Calculated properties

cobalt zinc silicide Co$_{2}$ZnSi (Fm$\bar{3}$m), (110) slab, film thickness 7.9 Å
functional: vdW-DF-cx
workfunction: 4.85 eV

Ta4Nb3 (R-3m)
functional: PBEsol
elastic constant C$_{33}$: 262.2 GPa
elastic constant C$_{44}$: 60.10 GPa
VRH Poisson's ratio: 0.370
isotropic aggregate V$_{P}$: 4.481 km s⁻¹
polycrystalline transverse sound velocity: 2.033 km s⁻¹
θ$_{D}$ from the mean sound velocity: 262.3 K

zirconium rhodium germanide Zr$_{4}$RhGe (I422)
functional: rev-vdW-DF2
remark: doubtful: it includes the strain energy of another functional's geometry
heat of formation: -0.61 eV per atom

LaYAgCu intermetallic (P4mm), (110) slab, film thickness 5.0 Å
functional: r2SCAN
workfunction: 2.93 eV

niobium gallium carbide (Nb$_{2}$GaC) (R$\bar{3}$m), (11$\bar{2}$0) slab, film thickness 6.2 Å
functional: HSE06
DOS within ~0.2 eV of E$_{F}$: 0.456 states/eV per atom

B1 Be2 F2 K1 O3 (R32), Rb substituting for K, 1 out of 4
functional: rSCAN
remark: doubtful: it includes the strain energy of another functional's geometry
substitution energy E$_{sub}$: 0.01 eV

SnGe$_{2}$Si$_{3}$N$_{8}$ (Pm), In at the Ge position ($\mathrm{In_{Ge}}$) (site 1 of 2), site fraction 1/4
functional: r2SCAN
lattice parameter a: 7.968 Å
lattice parameter b: 3.070 Å
lattice parameter c: 8.001 Å
mean dopant–neighbour distance over the 4 closest atoms: 2.046 Å
relative variation of the volume per atom: 3.213 %

magnesium yttrium copper germanide Mg$_{3}$Y$_{3}$CuGe$_{2}$ (P$\bar{6}$2m)
functional: PET-MAD-S 1.6 (machine-learned potential)
bulk modulus: 65 GPa

cesium gold sulfide CsAuS (Cmcm), (100) slab, film thickness 10.4 Å
functional: LDA
calculated band gap E$_{g}$: 1.64 eV

Cd3Zn2MgSeSTe4 (Cm, no. 8)
functional: r2SCAN
m$_{h}$* (harmonic average over directions): 0.281 m0
Mg$_{3}$Cd$_{3}$SeSTe$_{4}$–Zn$_{3}$Cd$_{3}$SeSTe$_{4}$ mixing energy (Cm endmembers as reference): 6.743 meV per atom

Sc$_{3}$BC$_{3}$ (P4/mmm), neutral Sc vacancy ($\mathrm{V_{Sc}}$) (6-fold site), 28-atom supercell, referenced to the pure elements
functional: SOGGA
remark: doubtful: it includes the strain energy of another functional's geometry
defect formation energy: 7.77 eV

chromium manganese selenide CrMnSe$_{4}$ (P2/m), nanosheet, N = 2 layers
functional: r2SCAN+rVV10
DOS within ~0.2 eV of E$_{F}$: 0.332 states/eV per atom
spin polarization near E$_{F}$: 54.45 %
max. atomic spin moment m$_{s}$: 3.313 μB

Mo$_{2}$Ir$_{3}$Rh$_{3}$ intermetallic (P$\bar{6}$m2), Pt at the Ir position ($\mathrm{Pt_{Ir}}$), site fraction 1/9
functional: HSE06
DOS within ~0.4 eV of E$_{F}$: 0.598 states/eV per atom

vanadium monosulfide (VS) (Pnma)
functional: r2SCAN
mean atomic volume: 13.5 Å^3/atom
experiment: volume 14.11 Å³/atom (diffraction)

MgScPd6 (P4/mmm)
functional: PBEsol
DOS within ~0.4 eV of E$_{F}$: 0.820 states/eV per atom

HfTiCu intermetallic (P4/nmm)
functional: r2SCAN+D3(BJ)-ATM
heat of formation: -0.13 eV per atom

(010)-oriented InGaBP$_{3}$ surface (Cm), film thickness 9.1 Å
functional: PBEsol
electron affinity (EA): 4.33 eV

strontium scandium iron oxide SrSc$_{2}$FeO$_{6}$ (R$\bar{3}$), Co at the Fe position ($\mathrm{Co_{Fe}}$), site fraction 1/4
functional: r2SCAN+rVV10
DOS within ~0.4 eV of E$_{F}$: 0.158 states/eV per atom
spin polarization near E$_{F}$: 62.84 %
total magnetization of the cell: 15 μB
max. atomic spin moment m$_{s}$: 3.074 μB

AlB2-type ScB2 (P6/mmm), (10-11) surface, 8.5 Å film
functional: LDA
workfunction: 4.06 eV
experiment: ScB2 (P6/mmm): work function 2.8 eV (Richardson value, stabilized emission, A = 4.6 A/cm2/K2, thermionic emission)

zirconium selenide Zr$_{3}$Se$_{4}$ (C2/m)
functional: PET-MAD-S 1.6 (machine-learned potential)
heat of formation: -1.55 eV per atom

Sr2PbO4-type cadmium orthostannate, Se at the Cd position ($\mathrm{Se_{Cd}}$), site fraction 1/8
functional: r2SCAN
lattice parameter a: 5.641 Å
lattice parameter b: 10.11 Å
lattice parameter c: 3.195 Å
mean dopant–neighbour distance over the 6 closest atoms: 2.443 Å
relative variation of the volume per atom: 2.535 %

TaGe2 (P6222), (0001) surface, 9.0 Å film
functional: r2SCAN
DOS within ~0.2 eV of E$_{F}$: 0.708 states/eV per atom

AgInSn$_{2}$ intermetallic (P4/mmm), Cd at the Ag position ($\mathrm{Cd_{Ag}}$), site fraction 1/9
functional: PBEsol
remark: doubtful
DOS within ~0.4 eV of E$_{F}$: 0.372 states/eV per atom

lead niobium oxide PbNbO$_{3}$ (Pm$\bar{3}$m), neutral Nb vacancy ($\mathrm{V_{Nb}}$), 40-atom supercell, referenced to the pure elements
functional: MACE-MPA-0 (machine-learned potential)
defect formation energy: 0.77 eV

palladium niobium telluride PdNb$_{2}$Te$_{6}$, Mo at the Nb position ($\mathrm{Mo_{Nb}}$) in a sheet, site fraction 1/6
functional: PBEsol
substitution energy E$_{sub}$: 0.99 eV

Ga3N2P (P3m1), (11-20) surface, 8.5 Å film
functional: r2SCAN+D3(BJ)-ATM
calculated smallest valence-to-conduction band gap at the same k-point: 0.778 eV

Nb2CoAl3, (10-10) film, about 13 Å thick (on the ordered crystal's own axes), with Ti for the outermost Al
functional: PBEsol
DOS within ~0.2 eV of E$_{F}$: 0.555 states/eV per atom

barium rhodium boride BaRh$_{2}$B$_{2}$ (I4/mmm)
functional: PBEsol
DOS within ~0.4 eV of E$_{F}$: 0.281 states/eV per atom

Zr2N2Te (P-3m1), neutral Te vacancy, 30-atom cell, from the pure elements
functional: LDA
remark: doubtful: it includes the strain energy of another functional's geometry
defect formation energy: 2.30 eV

ZrPt$_{4}$Au$_{4}$ intermetallic (I4/mmm)
functional: r2SCAN-L
DOS within ~0.4 eV of E$_{F}$: 0.322 states/eV per atom

silver gold aluminum oxide Ag$_{3}$AuAl$_{4}$O$_{8}$ (Imm2)
functional: PBEsol
heat of formation: -2.05 eV per atom

titanium zinc nitride Ti$_{2}$ZnN (Cmcm)
functional: LDA
DOS within ~0.2 eV of E$_{F}$: 0.587 states/eV per atom